{"formula": "Hf₂PtS₂Se₄", "sg": "#156", "xc": "r2SCAN+D4", "lowest principal lattice thermal conductivity at 300 K from the phonon Boltzmann equation with r2SCAN force constants [W/mK]": 0.68, "coherence fraction κC/(κP + κC) at 300 K from r2SCAN BTE calculations [%]": 0.0, "average frequency-normalised phonon broadening at 300 K from r2SCAN including dispersion interactions [%]": 2.1, "maximum-to-minimum directional phonon thermal conductivity ratio at 300 K from vdW-corrected r²SCAN": 39.3, "Λ50 at 300 K (phonon BTE, r2SCAN) [nm]": 96.5, "average lattice thermal conductivity κL at 300 K without isotope scattering (Boltzmann transport equation, r2SCAN) [W/mK]": 18.67}
{"formula": "cubic perovskite BRh₃Y", "xc": "r²SCAN", "calculated E_gap [eV]": 0.00, "observed": "band gap 0 eV (a metal, no gap)"}
{"formula": "BiCl₂LaO₂", "sg": "#129", "xc": "r2SCAN+D4", "lowest Γ-point optical vibrational wavenumber [cm^-1]": 19, "highest Γ-point phonon frequency including LO–TO splitting [cm^-1]": 536}
{"formula": "BF₄H₄N", "sg": "#216", "xc": "r2SCAN+rVV10", "cell volume per atom [Å³ per atom]": 11.7, "observed": "BF4H4N (Pnma): volume 9.42 Å³/atom (140 K, diffraction)"}
{"formula": "H₆HfNaRe", "sg": "#216", "xc": "HSE", "calculated E_gap [eV]": 3.28}
{"formula": "LiRh", "sg": "#187", "xc": "r²SCAN", "remark": "the magnetic order is undecided", "magnetization M [μB per atom]": 0.00}
{"formula": "Sr2AtBrF2", "sg": "P4mm", "xc": "r2SCAN+rVV10", "magnetization M [μB per atom]": 0.00}
{"formula": "OsRhTi₂", "sg": "#225", "xc": "GGA-PBEsol", "formation enthalpy [eV atom⁻¹]": -0.70}
{"formula": "Pd2PtTl3", "sg": "Cccm", "xc": "r²SCAN", "magnetization M [μB per atom]": 0.00}
{"formula": "Cu₂NiO₅Si", "sg": "#12", "xc": "r2SCAN+U", "formation enthalpy [eV atom⁻¹]": -1.65}
{"formula": "dolomite-type B₂CaO₆Sn", "xc": "r²SCAN", "frequency of the strongest IR mode between 770 and 1250 cm⁻¹ [cm^-1]": 1241, "integrated molar absorption coefficient of the strongest IR line from 770 to 1250 cm⁻¹ [km/mol per formula unit]": 5431, "integrated infrared intensity per unit volume over the 770–1250 cm⁻¹ region [km/mol per Å³]": 49.46}
{"formula": "Ba4LaSbTe4", "sg": "I4/mmm", "xc": "r2SCAN+rVV10", "magnetization M [μB per atom]": 0.00}
{"formula": "AlF₆LiNa₂", "sg": "#33", "xc": "r2SCAN+rVV10", "magnetization M [μB per atom]": 0.00}
{"formula": "BiInMoO₆", "sg": "#29", "xc": "r²SCAN", "formation enthalpy [eV atom⁻¹]": -1.82}
{"formula": "C₆H₄O₄N₄", "sg": "#2", "xc": "HSE06+D3", "formation enthalpy [eV atom⁻¹]": -0.54}
{"formula": "LaMgSiB3", "sg": "I4/mmm", "xc": "r²SCAN", "E_compound − E_competing phases [meV per atom]": 30, "total DOS at the Fermi energy [per eV per atom]": 0.13}
{"formula": "AgClCs₂F₈", "sg": "#71", "xc": "r²SCAN", "magnetization M [μB per atom]": 0.00}
{"formula": "La2GeI2", "sg": "P-3m1", "xc": "r2SCAN+rVV10", "magnetization M [μB per atom]": 0.00}
{"formula": "BiIn₂Pb₄", "sg": "#166", "xc": "DFT-LDA", "ρ [g cm⁻³]": 10.70, "total DOS at the Fermi energy [per eV per atom]": 0.52}
{"formula": "AgF", "sg": "#119", "xc": "r²SCAN", "magnetization M [μB per atom]": 0.00}
{"formula": "Ti2W4Tc", "sg": "Cmmm", "xc": "r²SCAN", "ρ [g cm⁻³]": 14.19, "E_compound − E_competing phases [meV per atom]": 62, "cohesive energy per atom [eV atom⁻¹]": 6.95, "total DOS at the Fermi energy [per eV per atom]": 0.69}
{"formula": "In₅IrSr", "sg": "#123", "xc": "r²SCAN", "magnetization M [μB per atom]": 0.00}
{"formula": "AgKO", "sg": "#72", "xc": "the Bethe-Salpeter equation (on r2SCAN's bands)", "Eb^BSE (lowest singlet exciton) [eV]": 0.480, "exciton singlet–triplet splitting [meV]": 204.6}
{"formula": "KNa₂O₄P", "sg": "#31", "xc": "r2SCAN+rVV10", "magnetization M [μB per atom]": 0.00}